formula & symmetry & case & theory & remark & cell volume per atom [Å3/atom] & expt. \\
\hline
Ta$_{5}$NbN$_{6}$ (tantalum niobium nitride) & P$\bar{6}$, no. 174 & - & SevenNet-0 (machine-learned potential) & - & 11.6 & - \\
TiNb$_{2}$MoN$_{4}$ (titanium niobium molybdenum nitride) & P3m1, no. 156 & +0.5% (11$\bar{2}$0) biaxial strain & GGA-PBEsol & - & 10.3 & - \\
NbYN$_{2}$S & P$\bar{6}$m2, no. 187 & uniaxial strain ε = -0.5% along [0001] & MACE-MPA-0 (machine-learned potential) & - & 15.2 & - \\
HfW$_{2}$TiO$_{8}$ (hafnium tungsten titanium oxide) & Pm, no. 6 & - & PET-OMat-S (machine-learned potential) & doubtful: it relaxed to a cell whose proportions differ from the given one's by over 8% & 12.0 & - \\
Zr2TiPdSi4 & Pm & +3% uniaxial strain along [001] & MACE-MPA-0 (machine-learned potential) & - & 16.2 & - \\
α-TeO$_{2}$ & P4$_{1}$2$_{1}$2, no. 92 & - & r2SCAN+D3(BJ) & - & 14.5 & volume = 14.70 Å³/atom (diffraction) \\
PtPdTe2Se2 & Pm & - & GGA-PBE & - & 23.0 & - \\
TiSi (titanium silicide) & Fm$\bar{3}$m, no. 225 & - & GGA-PBE & - & 16.5 & - \\
ordered Zr$_{0.25}$Ti$_{0.75}$Si & Pm, no. 6 & -1% (001) biaxial strain & PET-OMat-S (machine-learned potential) & - & 15.5 & - \\
Ti4Al2CN & P-3m1 & -2.4% biaxial strain in the (10-10) plane & GGA-PBEsol & - & 12.8 & - \\
alpha-quartz SiO$_{2}$ & - & -2.4% (0001) biaxial strain & PET-OMAD-S+D3(BJ) (machine-learned potential) & - & 11.8 & unstrained SiO2 (P3121): volume = 12.58 Å³/atom (diffraction) \\
intermetallic YbPd$_{2}$Pb$_{2}$ & I4/mmm, no. 139 & - & GGA-PBEsol & - & 24.2 & - \\
MnZn & Pm-3m & - & GGA-PBE & - & 14.1 & volume = 14.47 Å³/atom (diffraction) \\
intermetallic TaNb$_{2}$WRu$_{2}$ & P4mm, no. 99 & +1.5% (110) biaxial strain & GGA-PBEsol & - & 16.1 & - \\
GeGa$_{2}$Te$_{4}$ & I$\bar{4}$m2, no. 119 & - & GGA-PBEsol & - & 26.4 & - \\
HgCdSeTe & Pmm2, no. 25 & - & r²SCAN & - & 32.3 & - \\